Simulation summary

rhombohedral bismuth telluride (R-3m) by BEEF-vdW -> sound velocity, longitudinal 1.87 km/s, shear wave velocity 1.17 km/s, T_D 101 K [measured: longitudinal speed of sound 2600 m/s (bulk reference value), transverse speed of sound 1.55 km/s (polycrystal, 300 K, resonant ultrasound), Debye temperature 155 K (calorimetric, low-temperature limit)]